First-principles data

compound; space group; case; functional; result; experiment
V3Mo3B4; No. 5; -; r2SCAN meta-GGA; "lattice parameter along the a axis 8.244 Å; b-axis length 8.264 Å; c-axis lattice parameter 3.095 Å"; -
HfTiZr2S8; No. 5; -; rev-vdW-DF2; "median optical transition energy 2.671 eV; mixing energy relative to HfZrS4 and TiZrS4 in the C2/c structure 4.019 meV per atom"; -
(100)-oriented rhodium(III) oxide surface; No. 60; 10.8-Å-thick slab; HSE06 hybrid DFT; "average nearest-neighbor distance ⟨dNN⟩ 1.977 Å; film thickness (nucleus to nucleus) 9.320 Å; separation of the closest pair of atoms 1.952 Å"; -
BaPdN; No. 131; O atom occupying a N lattice site (O_N), 1-in-8 replacement; r2SCAN-L; N(E) within ~0.4 eV of EF 0.490 states/eV per atom; -
SrLaPt2P2; P63/mmc; neutral La vacancy, 36-atom cell, from the pure elements; MACE-MPA-0 (machine-learned potential); E_f 4.82 eV; -
TaCo3; No. 139; -; PET-OMat-S (machine-learned potential); V/N 12.2 A^3/atom; TaCo3 (Pm-3m): volume 12.36 Å³/atom (diffraction)
Rh5Pt; P-62m; neutral Rh-on-Pt antisite, 36-atom cell; r2SCAN+rVV10; N(E) within ~0.4 eV of EF 1.685 states/eV per atom; -
HfTiNi2Cu2Ga2; No. 115; -; r2SCAN+SOC; N(E) within ~0.4 eV of EF 0.421 states/eV per atom; -